Simulation summary

At the PET-OMat-S (machine-learned potential) level, cubic InCuMn$_{2}$ (space group F$\bar{4}$3m, No. 216) shows a volume of 15.0 Å³ per atom.
At the HSE12 level, tetragonal NiRhLa$_{2}$B$_{2}$N$_{2}$ (space group P$\bar{4}$m2, No. 115) shows a volume of 13.3 Å³ per atom.
At the rVV10 level, monoclinic C$_{8}$H$_{18}$N$_{2}$O$_{4}$ (space group C2/m, No. 12) (under 6 GPa pressure) shows a volume of 6.6 Å³ per atom. Experiment gives C8H18N2O4 (C2/m) at ambient pressure a volume of 8.38 Å³/atom (298 K, diffraction).
According to PBEsol, LiSmPd2P2 (space group P-3m1) (+1.2% uniaxial strain along [1-100]) has a volume of 16.0 Å³ per atom.
At the HSE12 level, HfNi4S4 (space group I-42m) shows a volume of 16.4 Å³ per atom.
At the PET-OMat-S (machine-learned potential) level, cubic Co$_{2}$Ta (space group Fd$\bar{3}$m, No. 227) shows a volume of 12.6 Å³ per atom. Measurements on Co2Ta (Fd-3m) find a volume of 12.59 Å³/atom (diffraction).
According to r2SCAN, tetragonal CuRu$_{5}$Ni$_{4}$ (space group P4/mmm, No. 123) has a volume of 12.2 Å³ per atom.
At the HSE06+D3 level, orthorhombic CF$_{4}$ (tetrafluoromethane) (space group Cmc2$_{1}$, No. 36) (under 2 GPa pressure) shows a volume of 11.5 Å³ per atom. As measured, CF4 (C2/c) at ambient pressure has a volume of 13.32 Å³/atom (diffraction).
At the PET-OMat-S (machine-learned potential) level, rhombohedral Ga$_{2}$Co$_{4}$MnV (space group R$\bar{3}$m, No. 166) (R$\bar{3}$m site ordering, fraction of unlike pairs = 50%) shows a volume of 11.9 Å³ per atom.
At the EAM (force field) level, Fe5PtPdNi3 (space group Amm2) shows a volume of 11.9 Å³ per atom.
According to MACE-MPA-0 (machine-learned potential), monoclinic HgSnPb$_{2}$Te$_{4}$ (space group P2/m, No. 10) has a volume of 33.0 Å³ per atom.
At the r²SCAN+rVV10 level, SbB2N3 (space group P63/m) shows a volume of 11.4 Å³ per atom.
At the EAM (force field) level, tetragonal Co$_{9}$Fe$_{7}$ (space group I4/mmm, No. 139) shows a volume of 11.3 Å³ per atom.
At the PET-OMat-S (machine-learned potential) level, Ti5Mo4 (space group P-3m1) (-2.4% biaxial strain in the (10-10) plane) shows a volume of 15.9 Å³ per atom.
At the PET-OMat-S (machine-learned potential) level, trigonal CdLi$_{2}$STe (space group P3m1, No. 156) (+3% (0001) biaxial strain) shows a volume of 23.6 Å³ per atom.
According to PBEsol, ZrTi2GeO8 (space group Cm) (at 5 GPa) has a volume of 11.6 Å³ per atom.
According to PBEsol, trigonal Pb$_{3}$SeTe$_{2}$ (space group P$\bar{3}$m1, No. 164) has a volume of 31.7 Å³ per atom.
At the HSE12s level, CdZn3S2Se2 (space group Pmm2) shows a volume of 22.8 Å³ per atom.
According to MACE-MPA-0+D3(BJ) (machine-learned potential), triclinic C$_{14}$H$_{12}$N$_{2}$S$_{4}$ (space group P$\bar{1}$, No. 2) (under 4 GPa pressure) has a volume of 9.8 Å³ per atom.
At the HSE06 level, orthorhombic CdFe$_{5}$ (space group Cmmm, No. 65) shows a volume of 13.8 Å³ per atom.
At the vdW-DF3-opt2 level, rhombohedral Rb2KCu3Sb2 (space group R-3m) shows a volume of 29.2 Å³ per atom.
According to PBEsol, tetragonal ZnCu$_{2}$Re (space group P4/mmm, No. 123) has a volume of 12.6 Å³ per atom.
At the r²SCAN+D3(BJ) level, monoclinic ReMo$_{2}$S$_{3}$Se$_{3}$ (space group Cm, No. 8) shows a volume of 19.2 Å³ per atom.
At the r²SCANh level, monoclinic SnHgAg$_{2}$Se$_{2}$Te$_{2}$ (space group C2, No. 5) shows a volume of 30.7 Å³ per atom.